Calculated properties

Crystal, Symmetry, Case, experiment, Functional, Remark, Result
T2-Al₂MgC₂, P3̄m1, "biaxial ε∥ = -1.6%, (112̄0) plane", -, HSE06, -, calculated electronic band gap 2.44 eV
Sc3TiO6, P-62m, -, -, WC, -, ΔEf -3.30 eV/atom
orthorhombic Al₂In₂P₃Sb, Amm2, "ordered, space group Imm2", -, HSE06@PBE, -, calculated electronic band gap 1.24 eV
tetragonal HfAl₂BaO₆, P4/mmm, -, -, r2SCAN, -, lattice parameter a 3.741 Å; c-axis length 7.449 Å; ρ_calc 7.420 g/cm3; average nearest-neighbor distance 1.993 Å; minimum first-shell distance around Ba 2.645 Å; d_max from Ba to its first coordination shell 2.852 Å
monoclinic GaCo₂LiO₄, C2/m, "biaxial ε∥ = +3%, (001) plane", -, PBEsol, -, d_max from Li to its first coordination shell 2.111 Å; strain perpendicular to the (001) plane -2.752 %
SnCs₂I₆ double perovskite, -, uniaxial strain ε = +2% along [001], -, r2SCAN, without LO-TO splitting, highest phonon wavenumber at q = 0 (without LO–TO splitting) 159 1/cm
orthorhombic MnO, Pmc2₁, -, -, PBE, -, net spin moment 0.00 μ_B/atom
monoclinic ordered Ge₁.₅Sn₁.₅N₄, Pm, -, -, r2SCAN, doubtful, orientationally averaged effective hole mass (harmonic average) 2.586 m0
orthorhombic MoGeSi, Pnma, "+2.4% biaxial strain in (001), no Poisson relaxation", -, PBE, -, DOS near EF (about ±0.4 eV) 0.120 states/eV per atom
trigonal ordered MoS₁.₅Te₀.₅, P3m1, uniaxial strain ε = +1.5% along [0001], -, B3LYP, -, calculated electronic band gap 1.18 eV
tetragonal Sn₂KBr₅, I4/mcm, -, -, SCAN, -, calculated smallest valence-to-conduction band gap at the same k-point 2.767 eV
orthorhombic Al₂SiO₅, Cmcm, -, "Al2SiO5 (sillimanite, Pnma): formation enthalpy -2586.4 kJ/mol, or -3.3507 eV/atom (298 K)", PBE, -, ΔEf -2.76 eV/atom
rhombohedral ordered GaP₀.₂As₀.₈, R3m, "biaxial ε∥ = -1%, (0001) plane", -, GFN1-xTB (tight binding), -, energy difference ΔE with respect to the unstrained lattice 1.935 meV atom⁻¹; direction-averaged in-plane stress σip (positive for tension) -1.324 GPa
rhombohedral MnCs₄As₂Cl₁₂, R3̄m, -, -, PBEsol, -, calculated electronic band gap 1.72 eV
monoclinic Ga₅In₂N₂Sb₅, Cm, -, -, PET-OMAD-S (machine-learned potential), doubtful: it relaxed to a cell whose proportions differ from the given one's by over 8%, G_Hill 19.72 GPa; Hill-averaged Young's modulus 53.37 GPa
Os₂RbO₆ beta-pyrochlore, -, uniaxial strain ε = +1.5% along [001], -, PBE, -, DOS near EF (about ±0.4 eV) 0.608 states/eV per atom
tetragonal HfAl₂SnO₆, P4/mmm, -, -, HSE06@PBE, -, calculated smallest valence-to-conduction band gap at the same k-point 3.147 eV
willemite-II Si3N4, I-43d, +1% biaxial strain in the (001) plane, -, r2SCAN+rVV10, doubtful, orientationally averaged effective hole mass (harmonic average) 1.326 m0
hexagonal TaGaC₂, P6₃mc, -, -, PBE, without LO-TO splitting, highest phonon wavenumber at q = 0 (without LO–TO splitting) 823 1/cm
SnTiS₂Se₂, -, 2D sheet, -, PBEsol, -, DOS near EF (about ±0.2 eV) 0.154 states/eV per atom
tetragonal CuAgRbBr₄, P4₂/mmc, "+2% biaxial strain in (100), no Poisson relaxation", -, r2SCAN+D3(BJ), -, DOS near EF (about ±0.4 eV) 0.186 states/eV per atom
tetragonal Fe₂CsSiAs, I4mm, ferromagnetic (110) planes stacked antiferromagnetically, -, optB88-vdW, doubtful: it includes the strain energy of another functional's geometry, energy difference E − E(FM start) 96.86 meV per Fe atom
B1 ScN, -, -, "bulk modulus 221 GPa (powder, synchrotron XRD in a diamond anvil cell to 53.9 GPa)", SevenNet-0 (machine-learned potential), -, bulk elastic modulus 179 GPa
trigonal AlGa₂NAs₂, P3m1, -, -, PBE, -, lattice parameter a 3.804 Å; c-axis length 9.300 Å; ρ_calc 4.705 g/cm3; average nearest-neighbor distance 2.207 Å; minimum first-shell distance around As 2.399 Å; d_max from As to its first coordination shell 2.477 Å